Calculated properties

Calculations on SrCO3 in Cmcm with r2SCAN meta-GGA yield a V/N of 17.1 Å3/atom. As measured, SrCO3 (Pnma) has a volume of 12.84 Å³/atom (diffraction).

Calculations on Hf2VN4 in P-1 with r2SCAN meta-GGA yield a V/N of 12.5 Å3/atom.

Calculations on AgMg3Sb3 in P3m1 with r²SCAN+rVV10 yield a V/N of 25.1 Å3/atom.

With r²SCAN+rVV10, we obtain for Mo2Cu2S5 in P-1 a V/N of 17.1 Å3/atom.

With r²SCAN+rVV10, we obtain for Zn2SiAs4 in I41/amd a V/N of 21.8 Å3/atom.

Calculations on MoTi2N4 in P63/m with r2SCAN meta-GGA yield a V/N of 10.4 Å3/atom.

With r²SCAN+rVV10, we obtain for W2As2O9 in Pmn21 a V/N of 15.2 Å3/atom.

Calculations on TiTeF8 in P21 with r²SCAN+rVV10 yield a V/N of 14.2 Å3/atom.

With r²SCAN+U+rVV10, we obtain for Co2B6O12ClF2N in R3 a V/N of 10.3 Å3/atom.

With r²SCAN+rVV10, we obtain for Mg2LaAsS5 in P-1 a V/N of 21.7 Å3/atom.

With r²SCAN+rVV10, we obtain for Ag3As2 in C2/m a V/N of 20.0 Å3/atom.

With r²SCAN+rVV10, we obtain for Zn3SnO5 in Pmn21 a V/N of 11.8 Å3/atom.

Calculations on VNbO5 in P4/n with r2SCAN meta-GGA yield a V/N of 13.2 Å3/atom.

Calculations on BaClF5 in P21/m with r2SCAN meta-GGA yield a V/N of 15.4 Å3/atom.

With r²SCAN+rVV10, we obtain for Cu2SiO6Se in C2 a V/N of 11.9 Å3/atom.

Calculations on AlIn2O4 in P-3m1 with r2SCAN meta-GGA yield a V/N of 12.1 Å3/atom.